We ran HSE06 on NaCl-type scandium monoselenide (under biaxial strain of +1% in the (001) plane) and found that its DOS within ~0.2 eV of EF is 0.492 states/eV per atom, its Fermi velocity averaged over the Fermi surface is 8.190 10⁵ m/s, its energy relative to the unstrained structure is 2.990 meV per atom and its average in-plane stress (tensile positive) is 2.226 GPa.

When HfIr3 (Pm-3m) is calculated with MACE-MPA-0 (machine-learned potential), the lowest ω_opt(Γ) (< 0 if imaginary) is 102.6 cm⁻¹.

We ran r²SCAN on Cu6IrSc (Fm-3m) and found that its ρ(300 K) is 49.1 uOhm cm.

When Cu3SbTe4 (C2/m) is calculated with MACE-MPA-0 (machine-learned potential), the Voigt–Reuss–Hill shear modulus is 11.37 GPa, the E_VRH is 31.40 GPa, the frequency of the highest optical mode at Γ in the computed cell is 181.4 cm⁻¹, the ν (Hill average) is 0.381, the vL (polycrystal) is 2.897 km/s and the transverse acoustic velocity vT in polycrystalline form is 1.270 km/s.

We ran HISS on CoFeBa4O6 (C2/m) and found that its bulk elastic modulus is 96 GPa.

In experiments on unstrained AgAlO2 (3-layer polytype, R-3m), the highest zone-centre phonon is 711 cm⁻¹ (powder, Raman). We ran r²SCAN on orthorhombic silver aluminium oxide (under biaxial strain of -3.6% in the (001) plane) (remark: without LO-TO splitting) and found that its highest optical phonon frequency at Γ is 882 cm⁻¹.

We ran r²SCAN on ZrSi2CGe2 (Imm2) (remark: doubtful) and found that its DOS within ~0.2 eV of EF is 0.339 states/eV per atom.

We ran r²SCAN+SOC on Ru3Zr5 (P4/mmm) and found that its DOS within ~0.2 eV of EF is 0.654 states/eV per atom.

We ran r²SCAN on CoIrRuNb (Pmmm) and found that its E_f is -0.30 eV/atom.

When NbRb2CsSe3Te (Cm) is calculated with HSE06, the electron effective mass m* is 1.11 m₀.

We ran rVV10 on GeZr4S3Se7 (P3m1) and found that its V/N is 24.7 Å³/atom.

When Sn3Ti2S7Se3 (P3m1) is calculated with PET-OMAD-S+D3(BJ) (machine-learned potential), the lowest ω_opt(Γ) (< 0 if imaginary) is 20.67 cm⁻¹.

We ran r²SCAN+rVV10 on W2S3Te (P3m1) (+2% uniaxial strain along [11-20]) and found that its computed minimum direct band gap is 0.915 eV.

When aluminum orthoniobate (P2/c) is calculated with r²SCAN, the electron effective mass m* is 1.45 m₀.

We ran EDIP (force field) on wurtzite carborundum (sheared by +1.5% between the [1-100] and [0001] axes) and found that its energy relative to the unstrained structure is 1.036 meV per atom and its shear stress σs is 2.130 GPa.

We ran r²SCAN on Au2Cr (Fmmm) and found that its lattice parameter a is 4.078 angstrom, its b-axis length is 4.126 angstrom, its lattice parameter c is 11.93 angstrom, its theoretical density is 14.76 g cm⁻³ and its mean nearest-neighbour distance is 2.786 angstrom.

We ran MACE-MPA-0 (machine-learned potential) on titanium monoaluminide (P4/mmm) (lattice fixed to that of MnAl) (remark: without LO-TO splitting) and found that its highest optical phonon frequency at Γ is 414 cm⁻¹.

We ran PBEsol on CaSn3PbS5 (Imm2) (remark: doubtful: the cell and its end members may not have kept one structure) and found that its mixing energy relative to CaPb4S5 and CaSn4S5 in the Immm structure is -0.313 meV per atom.

We ran PBEsol on Cu2ScLuO2Se2 (P4mm) (remark: doubtful) and found that its average ε∞ is 9.656 and its static refractive index n(0) averaged over directions is 3.107.

When Be2CaBa3N4 (Amm2) is calculated with HSE06, the E_f is -0.70 eV/atom.

When Cu2Y2Te3S (Cm) is calculated with PET-MAD-S 1.6 (machine-learned potential), the V/N is 25.7 Å³/atom.

We ran HISS on Zn4Au4Y2CaSr (C2/m) (under biaxial strain of +2.4% in the (001) plane) and found that its energy relative to the unstrained structure is 7.708 meV per atom and its average in-plane stress (tensile positive) is 2.161 GPa.

When Fe3Cd2Si (R-3m) is calculated with HSE06 (remark: without LO-TO splitting), the highest optical phonon frequency at Γ is 399 cm⁻¹.

When InCu2LaO4 (P-3m1) (under biaxial strain of +3% in the (0001) plane) is calculated with r²SCAN, the energy relative to the unstrained structure is 13.42 meV per atom and the average in-plane stress (tensile positive) is 4.337 GPa.

When WHfV2S8 (Pmm2) is calculated with PBEsol, the computed E_gap is 0.00 eV.

When AgAlSnS4 (I-4) is calculated with PET-OMat-S+D3(BJ) (machine-learned potential), the bulk elastic modulus is 36 GPa.

We ran rVV10 on Zr2S2SeTe (P3m1) and found that its lowest ω_opt(Γ) (< 0 if imaginary) is 25.24 cm⁻¹.

Measurements on MgSiP2 (chalcopyrite, I-42d) at ambient pressure find a band gap of 2.03 eV (298 K, pseudodirect, E perpendicular to c, photoconductivity). We ran HSE06 on chalcopyrite magnesium silicon diphosphide (at 1 GPa) and found that its computed E_gap is 1.97 eV.

When CdZnMg3 (Cm) is calculated with rMS-RPBEl, the DOS within ~0.4 eV of EF is 0.338 states/eV per atom.

When Al5P4As (I-4) (at 2 GPa) is calculated with HSE06, the computed minimum direct band gap is 2.639 eV.

We ran r²SCAN on Sn8Au2PdNi (I4/mmm) and found that its lowest ω_opt(Γ) (< 0 if imaginary) is 51.23 cm⁻¹.

When HgZnMgCl6 (Cm) is calculated with HSE06+D3(BJ) (remark: doubtful), the hole conductivity effective mass (directional harmonic mean) is 1.109 m₀.